Computed values

| Formula | Space group | Functional | Remark | Theoretical E_g^dir [eV] | observed |
|---|---|---|---|---|---|
| LuFe2O4 | R-3m | HSE06+D3 | D3 may have made this false | 1.66 | optical gap = 0.5 eV (roughly, the onset of charge transfer from Fe²⁺ to Fe³⁺, at an unstated temperature, from optical transmittance, on a single crystal) |